Computed values

When ordered Ga₀.₅Al₀.₅P [No. 122] is calculated with DFT (PBEsol) (remark: without LO-TO splitting), the highest zone-center phonon frequency is 439 cm⁻¹.

We ran DFT-LDA on KI [Fm-3m] (remark: without LO-TO splitting) and found that its highest zone-center phonon frequency is 116 cm⁻¹. As measured, KI (Fm-3m) has a highest zone-centre phonon of 101 cm⁻¹ (film, far-infrared transmission).

When rock-salt ZrC [No. 225] ((001) biaxial strain, ε = +1.5%) is calculated with DFT (PBEsol) (remark: without LO-TO splitting), the highest zone-center phonon frequency is 463 cm⁻¹. In the lab, unstrained ZrC (Fm-3m) shows a zone-centre TO phonon of 13 THz (zone-centre optical mode, TO and LO not distinguished).

When TaB₂ [No. 191] (lattice fixed to that of HfB₂) is calculated with DFT (PBEsol) (remark: without LO-TO splitting), the highest zone-center phonon frequency is 755 cm⁻¹.

We ran DFT (PBE) on B1 InP (remark: without LO-TO splitting) and found that its highest zone-center phonon frequency is 153 cm⁻¹. In the lab, InP (zinc blende (B3), F-43m) shows a highest zone-centre phonon of 306.9 cm⁻¹ (confocal micro-Raman).

We ran r2SCAN meta-GGA on NbTi₃N₄ [No. 123] (remark: without LO-TO splitting) and found that its highest zone-center phonon frequency is 593 cm⁻¹.

We ran DFT (PBEsol) on ordered Ga₀.₅Al₀.₅N [No. 122] (remark: without LO-TO splitting) and found that its highest zone-center phonon frequency is 712 cm⁻¹.

When D022 TaAl3 [I4/mmm] (-3.6% biaxial strain in the (110) plane, other dimensions held) is calculated with EAM (force field) (remark: without LO-TO splitting), the highest zone-center phonon frequency is 331 cm⁻¹.

When pyrite-type OsS₂ is calculated with PET-OMAD-S (machine-learned potential) (remark: without LO-TO splitting), the highest zone-center phonon frequency is 451 cm⁻¹.

When TiTaW₂ [No. 99] is calculated with DFT (PBEsol) (remark: without LO-TO splitting), the highest zone-center phonon frequency is 281 cm⁻¹.

We ran DFT (PBEsol) on HfZrCN [P3m1] (remark: without LO-TO splitting) and found that its highest zone-center phonon frequency is 699 cm⁻¹.

We ran r2SCAN meta-GGA on alpha-Ti ((0001) biaxial strain, ε = -1.6%) (remark: without LO-TO splitting) and found that its highest zone-center phonon frequency is 181 cm⁻¹.

When MgCNi₃ [No. 221] ((001) biaxial strain, ε = +1%) is calculated with DFT (PBEsol) (remark: without LO-TO splitting), the highest zone-center phonon frequency is 629 cm⁻¹.

When beta-Sn is calculated with DFT (PBEsol) (remark: without LO-TO splitting), the highest zone-center phonon frequency is 132 cm⁻¹. Measurements on it find a highest zone-centre phonon of 126.6 cm⁻¹ (β-Sn, Γ5 mode, zero-pressure value of fit to pressure data, Raman spectroscopy).

When rock-salt MgS [Fm-3m] (at 10 GPa) is calculated with PET-OMAD-S (machine-learned potential) (remark: without LO-TO splitting), the highest zone-center phonon frequency is 329 cm⁻¹. When MgS (Fm-3m) at ambient pressure is measured, the highest zone-centre phonon is 240 cm⁻¹ (infrared spectroscopy).

When rutile HfO₂ is calculated with DFT (PBEsol) (remark: without LO-TO splitting), the highest zone-center phonon frequency is 791 cm⁻¹. In the lab, HfO2 (monoclinic, P21/c) shows a highest zone-centre phonon of 774 cm⁻¹ (highest Raman-active mode, Raman spectroscopy).

We ran PW91 on ordered Mg₀.₅Zn₀.₅Se [No. 166] (remark: without LO-TO splitting) and found that its highest zone-center phonon frequency is 260 cm⁻¹.

When delta-TiH₂ is calculated with DFT (PBEsol) (remark: without LO-TO splitting), the highest zone-center phonon frequency is 1311 cm⁻¹.

We ran DFT (PBEsol) on NbIr₃ [No. 221] (remark: without LO-TO splitting) and found that its highest zone-center phonon frequency is 172 cm⁻¹.

We ran GFN1-xTB (tight binding) on InAl₂P₂As [No. 119] (remark: without LO-TO splitting) and found that its highest zone-center phonon frequency is 389 cm⁻¹.

When γ-TiAl [No. 123] (under 6 GPa) is calculated with DFT-LDA (remark: without LO-TO splitting), the highest zone-center phonon frequency is 345 cm⁻¹.

When rock-salt TiC [Fm-3m] (+1.6% biaxial strain in the (110) plane) is calculated with MEAM (force field) (remark: without LO-TO splitting), the highest zone-center phonon frequency is 708 cm⁻¹.

We ran DFT (PBEsol) on hcp Cd [No. 194] (under 3 GPa) (remark: without LO-TO splitting) and found that its highest zone-center phonon frequency is 111 cm⁻¹.

When fluorite-type AuGa₂ is calculated with r2SCAN meta-GGA (remark: without LO-TO splitting), the highest zone-center phonon frequency is 149 cm⁻¹.